Computed values

Task: estimate the SevenNet-l3i5+D3(BJ) (machine-learned potential) result for HgBr2 in Cmc21, #36 (pressurized to 3 GPa) (remark: without LO-TO splitting).
Answer: top optical phonon 161 cm-1

Q: What does GGA-PBEsol give for IrLi2NaH6 in P-3m1, #164 (remark: without LO-TO splitting)?
A: The top optical phonon is 2064 cm-1.

Task: estimate the CHGNet 0.3.0 (machine-learned potential) result for W3V2O12 in Pbcn, #60 (remark: without LO-TO splitting).
Answer: top optical phonon 902 cm-1

Q: What does GGA-PBEsol give for V7Ta in I4/mmm, #139 (remark: without LO-TO splitting)?
A: The top optical phonon is 263 cm-1.

Task: estimate the r²SCAN+rVV10 result for MoCrS4Cl in P4/nmm, #129 (remark: without LO-TO splitting).
Answer: top optical phonon 500 cm-1

Task: estimate the GGA-PBEsol result for AgCrNb2 in P4/mmm, #123 (remark: without LO-TO splitting).
Answer: top optical phonon 261 cm-1

Task: estimate the BEEF-vdW result for NiMoNb2 in Fm-3m, #225 (remark: without LO-TO splitting).
Answer: top optical phonon 220 cm-1

Q: What does SevenNet-0 (machine-learned potential) give for Ni4VMg3 in R-3m, #166 (remark: without LO-TO splitting)?
A: The top optical phonon is 309 cm-1.

Task: estimate the SevenNet-l3i5 (machine-learned potential) result for Cd2Pb2S3Te in R3m, #160 (remark: without LO-TO splitting).
Answer: top optical phonon 248 cm-1

Task: estimate the GGA-PBEsol result for NbGe2O6 in P-31m (remark: without LO-TO splitting).
Answer: top optical phonon 673 cm-1

Task: estimate the MACE-MPA-0 (machine-learned potential) result for SnGeSeTe in R3m, #160 (remark: without LO-TO splitting).
Answer: top optical phonon 168 cm-1

Q: What does MACE-MPA-0 (machine-learned potential) give for WLuN3 in C2/m, #12 (remark: doubtful: it relaxed to a cell whose proportions differ from the given one's by over 8%; without LO-TO splitting)?
A: The top optical phonon is 924 cm-1.

Q: What does GGA-PBEsol give for Fr4CdP2 in R-3m (remark: without LO-TO splitting)?
A: The top optical phonon is 338 cm-1.

Q: What does PET-OMat-S (machine-learned potential) give for Fe2CuSe4 in C2/m, #12 (remark: without LO-TO splitting)?
A: The top optical phonon is 274 cm-1.

Task: estimate the PET-OMat-S (machine-learned potential) result for CuPdTi4 in Cmmm, #65 (remark: without LO-TO splitting).
Answer: top optical phonon 296 cm-1

Task: estimate the PET-MAD-S 1.6 (machine-learned potential) result for Al2Ta3S6 in R32, #155 (remark: without LO-TO splitting).
Answer: top optical phonon 355 cm-1

Q: What does WC give for In2Ge in Fm-3m, #225 (remark: without LO-TO splitting)?
A: The top optical phonon is 120 cm-1.

Task: estimate the LDA result for FeY6As2 in P-62m, #189 (remark: without LO-TO splitting).
Answer: top optical phonon 195 cm-1

Task: estimate the GGA-PBEsol result for Ba2Si3O8 in P21 (+1.5% biaxial strain in the (001) plane) (remark: without LO-TO splitting).
Answer: top optical phonon 1128 cm-1

Q: What does HSE give for NaHTe in P21/m, #11 (remark: without LO-TO splitting)?
A: The top optical phonon is 2074 cm-1.

Q: What does GGA-PBEsol give for tausonite (TiSrO3) (-1.2% biaxial strain parallel to (111)) (remark: without LO-TO splitting)?
A: The top optical phonon is 563 cm-1.
When unstrained TiSrO3 (cubic perovskite, Pm-3m) is measured, the highest zone-centre phonon is 546 cm⁻¹ (earlier experimental reports).

Q: What does PET-OMAD-S+D3(BJ) (machine-learned potential) give for AlHg2RbTe4 in I222, #23 (remark: doubtful: it relaxed to a cell whose proportions differ from the given one's by over 8%; without LO-TO splitting)?
A: The top optical phonon is 325 cm-1.

Task: estimate the PET-OMat-S (machine-learned potential) result for Nb2TaVSi4Sb4 in I4mm (remark: without LO-TO splitting).
Answer: top optical phonon 386 cm-1

Task: estimate the PET-OMat-S (machine-learned potential) result for RhTiCoSe4 in Cm, #8 (remark: without LO-TO splitting).
Answer: top optical phonon 301 cm-1

Task: estimate the PET-OMat-S (machine-learned potential) result for Pb2SnZnTe4 in Pm (remark: without LO-TO splitting).
Answer: top optical phonon 182 cm-1

Q: What does MEAM (force field) give for CoFe3Mn in I4mm, #107 (remark: without LO-TO splitting)?
A: The top optical phonon is 281 cm-1.

Q: What does PET-OMat-S (machine-learned potential) give for Ga4In3Sb6As in Cm, #8 (remark: without LO-TO splitting)?
A: The top optical phonon is 217 cm-1.

Q: What does SevenNet-l3i5 (machine-learned potential) give for ZnCd2O2Cl2 in C2/m, #12 (remark: without LO-TO splitting)?
A: The top optical phonon is 620 cm-1.

Task: estimate the PET-MAD-S 1.6+D3(BJ) (machine-learned potential) result for Hg4Mg2SSe5 in P3m1, #156 (remark: without LO-TO splitting).
Answer: top optical phonon 356 cm-1

Q: What does MACE-MPA-0 (machine-learned potential) give for Al4Ni2CuPt in Amm2, #38 (remark: doubtful: it relaxed to a cell whose proportions differ from the given one's by over 8%; without LO-TO splitting)?
A: The top optical phonon is 359 cm-1.

Task: estimate the MACE-MPA-0+D3(BJ) (machine-learned potential) result for Cs2NpCl6 in Fm-3m (remark: without LO-TO splitting).
Answer: top optical phonon 284 cm-1

Q: What does PET-OMat-S (machine-learned potential) give for Al7Ti in Fm-3m, #225 (remark: without LO-TO splitting)?
A: The top optical phonon is 323 cm-1.